Experiment gives CdTe (F-43m) at ambient pressure a Poisson's ratio of 0.4, a longitudinal speed of sound of 3.08 km/s and a Debye temperature of 158 K (from elastic constants, from measured elastic constants). Experiment gives CdTe (zincblende, F-43m) at ambient pressure a transverse speed of sound of 1.7 km/s (300 K). When zinc-blende cadmium telluride in #216 (at 6 GPa) is calculated with GGA-PBEsol, the Poisson's ratio (Hill average) is 0.426, the longitudinal speed of sound in a polycrystal is 3.562 km/s, the transverse speed of sound in a polycrystal is 1.279 km/s and the elastic Debye temperature is 138.2 K.
Experimentally, CsBr (Pm-3m) has a Poisson's ratio of 0.26 (cubic, 293 K, polycrystal average from single-crystal data), a longitudinal speed of sound of 2.478 km/s (CsCl type, single crystal, 298 K, Hill average of single-crystal constants, ultrasonic pulse), a transverse speed of sound of 1.408 km/s (CsCl type, single crystal, 298 K, Hill average of single-crystal constants, ultrasonic pulse) and a Debye temperature of 145 K (single crystal). When CsCl-type cesium bromide in #221 is calculated with r²SCAN, the Poisson's ratio (Hill average) is 0.247, the longitudinal speed of sound in a polycrystal is 2.546 km/s, the transverse speed of sound in a polycrystal is 1.475 km/s and the elastic Debye temperature is 142.0 K.